First-principles data

ordered Ga0.4Al0.6As0.6Sb0.4 [Imm2, no. 44] | HSE | calculated energy band gap: 1.40 eV
CaPtAl, (100)-cut slab, about 7 Å thick, with Si for the outermost Al | HSE | calculated energy band gap: 0.00 eV
Pd2InGa [P4/mmm], (110) surface, 8.7 Å film | HSE | calculated energy band gap: 0.00 eV
(100) Pd7InSb2As2 surface [C2/m, no. 12], 8.1 Å film | SCAN+rVV10 | calculated energy band gap: 0.00 eV
La3B2N4 [Immm, no. 71] | HSE | calculated energy band gap: 0.00 eV
(100) H2MnOCl2 surface [Pnma, no. 62], 8.9 Å film | PBEsol+DMFT | calculated energy band gap: 5.00 eV
Al4S4TeSe [Cm] | MS2 | calculated energy band gap: 1.20 eV
Sc2PdSi2, (100)-cut slab, about 13 Å thick (on the ordered crystal's own axes), with Lu for the outermost Sc | HISS | calculated energy band gap: 0.00 eV
(100) ordered CdSe0.2Te0.8 surface [I-4m2, no. 119], 6.8 Å film | GGA-PBEsol | calculated energy band gap: 1.29 eV; vs experiment: bulk CdSe0.2Te0.8 (alloy, F-43m): band gap 1.43 eV (photoluminescence)
(010) Nb5Cr surface [Cmmm, no. 65], 13.4 Å film | HSE12s | calculated energy band gap: 0.00 eV
YPtZnAl2 [I4mm, no. 107] | HSE | calculated energy band gap: 0.00 eV
PdRhSe3 [R-3, no. 148] | HSE | calculated energy band gap: 0.00 eV
CsMnBr3 [P63/mmc] | LDA+U+SOC (remark: not the ground state) | calculated energy band gap: 2.56 eV
(10-10) Hf3PdNi2Al3 surface [P-62m, no. 189], 6.0 Å film | HSE | calculated energy band gap: 0.00 eV
Y8RuCu2, (110)-cut slab, about 10 Å thick (on the ordered crystal's own axes) | r²SCAN | calculated energy band gap: 0.00 eV
(11-20) germanium monosulfide surface [R3m, no. 160], 7.5 Å film | PBEsol+SOC | calculated energy band gap: 0.85 eV; vs experiment: bulk GeS (Pnma): band gap 1.8 eV (300 K)
AuBi, (001)-cut slab, about 12 Å thick, with Cu for the outermost Au | HSE12s+SOC | calculated energy band gap: 0.00 eV
MgAg3Ga3 [R-3, no. 148] | HSE | calculated energy band gap: 0.00 eV
Fe2Co4CGe2, (101) film, about 12 Å thick ({111} on the underlying cubic axes), with Pt for the outermost Co | GGA-PBEsol | calculated energy band gap: 0.00 eV
MgZrRhIn [F-43m, no. 216] | sX-LDA | calculated energy band gap: 0.36 eV
(11-20) Pd3Ge4 surface [R-3m, no. 166], 3.9 Å film | HSE | calculated energy band gap: 0.00 eV
(10-10) thallium(I) bromide surface [P63/mmc, no. 194], 11.6 Å film | GW (G0W0 from r2SCAN) | calculated energy band gap: 4.45 eV; vs experiment: bulk TlBr (Pm-3m): band gap 2.8 eV
Li3TaO4 [Pmn21] | HSE | calculated energy band gap: 7.03 eV; vs experiment: Li3TaO4 (alloy, Fm-3m): band gap 4.65 eV
Ni3Fe [R-3m], (11-20) surface, 4.9 Å film | HSE12s | calculated energy band gap: 0.00 eV
ordered Zn0.375Cd0.625Se0.125Te0.875 [Pmm2, no. 25] | WC | calculated energy band gap: 0.54 eV
(100) Au8InSn2 surface [C2/m, no. 12], 7.4 Å film | r²SCAN | calculated energy band gap: 0.00 eV
AuZn5 [P21/m] | HSE | calculated energy band gap: 0.00 eV
Sr2ScCuO6 [Fm-3m] | WC | calculated energy band gap: 0.00 eV
PdPt3Sn8 [Pm-3m, no. 221] | GGA-PBEsol | calculated energy band gap: 0.00 eV
(11-20) CuO2Br surface [R-3m, no. 166], 9.4 Å film | HSE | calculated energy band gap: 0.00 eV
La2Sc [R32], (10-10) surface, 3.6 Å film | HSE12s+SOC | calculated energy band gap: 0.00 eV
(110) Hf5Se4 surface [I4/m, no. 87], 7.3 Å film | HSE | calculated energy band gap: 0.00 eV